DFT results

BeZn5S5Te (P3m1) was studied in MACE-MPA-0 (machine-learned potential), where its minimum optical phonon frequency ω<sub>min</sub> at the Γ point (imaginary modes negative) equals 38.23 cm⁻¹.

Within PET-MAD-S 1.6 (machine-learned potential), Sr2HfSnSe6 (P4/mmm) (at 2.5 GPa) is found to have an average volume per atom of 27 Å3/atom.

trigonal WSSe (P-3m1) was studied in GFN1-xTB (tight binding) (remark: doubtful: it relaxed to a cell whose proportions differ from the given one's by over 8%), where its average volume per atom equals 18 Å3/atom.

Within PBE, Sn3GeSi2N8 (C2) (+1.6% uniaxial strain along [010]) is found to have an average volume per atom of 13 Å3/atom.

Within rev-vdW-DF2, Ge4SSe2Te (Pm) (-1.5% uniaxial strain along [010]) is found to have an average volume per atom of 24 Å3/atom.

An isolated sheet of BSb was studied in RPBE, where its calculated bandgap equals 0.4 eV.

Within PBEsol, PbGe5C2 (P3m1) (remark: doubtful: the k-mesh, or the interpolation on it, may be too coarse) is found to have a DOS within ~0.2 eV of E<sub>F</sub> of 0.239 states/eV per atom.

monoclinic Ga<sub>2</sub>Al<sub>3</sub>P<sub>3</sub>As<sub>2</sub> (Cm) (-1.5% biaxial strain in the (100) plane) was studied in LDA, where its calculated E<sub>g</sub>^dir equals 1.689 eV.

orthorhombic SiGe (Ama2) (+2% uniaxial strain along [010]) was studied in GW (G0W0 from PBE) (remark: doubtful: the step to a band edge, which was taken from another method's bands, may not hold here), where its calculated E<sub>g</sub>^dir equals 0.961 eV.

Within PBEsol, tetragonal Sn<sub>2</sub>GeC (P-4m2) (+1% biaxial strain in the (001) plane) (remark: doubtful) is found to have a DOS within ~0.2 eV of E<sub>F</sub> of 0.156 states/eV per atom.

monoclinic MnPTe<sub>3</sub> (C2/m) was studied in LDA, where its DOS within ~0.2 eV of E<sub>F</sub> equals 0.466 states/eV per atom and its maximum site-projected spin moment equals 2.378 μ_B.

monoclinic TaMo<sub>2</sub>CN<sub>2</sub> (Cm) (+1.6% biaxial strain in the (100) plane) was studied in PET-OMat-S (machine-learned potential), where its E<sub>strained</sub> − E<sub>unstrained</sub> equals 11.12 meV atom⁻¹ and its mean in-plane stress (negative in compression) equals 10.33 GPa.

tetragonal Al<sub>4</sub>AsSb<sub>3</sub> (I-42m) was studied in PBE+D3(BJ), where its hole effective mass m<sub>h</sub>* harmonically averaged over directions equals 0.189 m0.

orthorhombic AlB<sub>3</sub>N<sub>4</sub> (Imm2) was studied in GFN1-xTB (tight binding) (remark: doubtful: it relaxed to a cell whose proportions differ from the given one's by over 8%), where its electron band mass equals 1.22 m0.

Within PBE, trigonal HfZr<sub>2</sub>O<sub>6</sub> (P-3m1) (at 4 GPa) is found to have an average volume per atom of 11 Å3/atom.

Within MEAM (force field), rock-salt NbC (Fm-3m) (-1.6% biaxial strain in the (001) plane) is found to have an average volume per atom of 12 Å3/atom. As measured, unstrained NbC (Fm-3m) has a volume of 11.16 Å³/atom (diffraction).

orthorhombic Sn<sub>2</sub>GeSi (Pmm2) was studied in PBEsol (remark: doubtful), where its DOS within ~0.2 eV of E<sub>F</sub> equals 0.081 states/eV per atom.

Within LDA, c-BAs is found to have an ε(0) of 10.

InAgO (P-42m) was studied in PBEsol (remark: without LO-TO splitting), where its maximum zone-center phonon frequency (no LO-TO splitting) equals 547 cm⁻¹.

trigonal ZrSnCl<sub>6</sub> (P-31m) was studied in rev-vdW-DF2, where its electron band mass equals 2.26 m0.

Within vdW-DF-cx, tetragonal Pb<sub>2</sub>ZrHfO<sub>6</sub> (I4mm) is found to have a hole effective mass m<sub>h</sub>* harmonically averaged over directions of 0.562 m0.

Within optB88-vdW, tetragonal FeSe (P4/nmm) (-1.5% uniaxial strain along [110]) (remark: doubtful) is found to have a DOS within ~0.2 eV of E<sub>F</sub> of 0.818 states/eV per atom, an avg. Fermi velocity v<sub>F</sub> of 2.273 10⁵ m/s and a uniaxial stress σ (positive in tension) of -2.225 GPa.

trigonal Cd<sub>2</sub>HgZnS<sub>4</sub> (P3m1) (P3m1 order with 30% unlike pairs) was studied in PBE, where its electron band mass equals 0.10 m0.

Zn₃SSeTe (No. 156) was studied in PBEsol (remark: without LO-TO splitting), where its maximum zone-center phonon frequency (no LO-TO splitting) equals 303 cm⁻¹.

CdZnS2 (P3m1) was studied in HSE06+D3(BJ), where its calculated E<sub>g</sub>^dir equals 2.577 eV.

monoclinic SnSi<sub>4</sub>C<sub>2</sub>Ge<sub>3</sub> (Cm) (+2% uniaxial strain along [001]) was studied in PBEsol, where its unit-cell edge length a equals 12.14 Å, its lattice parameter b equals 3.642 Å, its lattice parameter c equals 9.050 Å, its D<sub>calc</sub> equals 4.503 g/cm^3, its average nearest-neighbour interatomic distance equals 2.074 Å and its minimum distance from Si to its nearest neighbors equals 1.892 Å.

Within PET-OMat-S (machine-learned potential), orthorhombic CoNiCuAl<sub>3</sub> (Amm2) is found to have a formation enthalpy of -0.5 eV atom⁻¹.

Within PBEsol, shandite (Ni<sub>3</sub>Pb<sub>2</sub>S<sub>2</sub>) (+1% biaxial strain in the (0001) plane) is found to have an average volume per atom of 17 Å3/atom. In the lab, unstrained Ni3Pb2S2 (R-3m) shows a volume of 17.51 Å³/atom (diffraction).

orthorhombic TiMoSi<sub>2</sub> (Pmm2) was studied in MACE-MPA-0 (machine-learned potential) (remark: doubtful: it relaxed to a cell whose proportions differ from the given one's by over 8%), where its formation enthalpy equals -0.4 eV atom⁻¹.

Within Tersoff (force field), rhombohedral Si<sub>6</sub>C (R3m) (-2.25% uniaxial strain along [11-20]) is found to have an average volume per atom of 17 Å3/atom.

An isolated sheet of HfVS<sub>2</sub>Se<sub>2</sub> was studied in PBEsol (remark: doubtful), where its electron work function equals 5.4 eV.

orthorhombic SnSi<sub>3</sub>O<sub>8</sub> (Cmmm) (+3.38% shear strain between [010] and [001]) was studied in GLLB-SC, where its hole effective mass m<sub>h</sub>* harmonically averaged over directions equals 1.668 m0.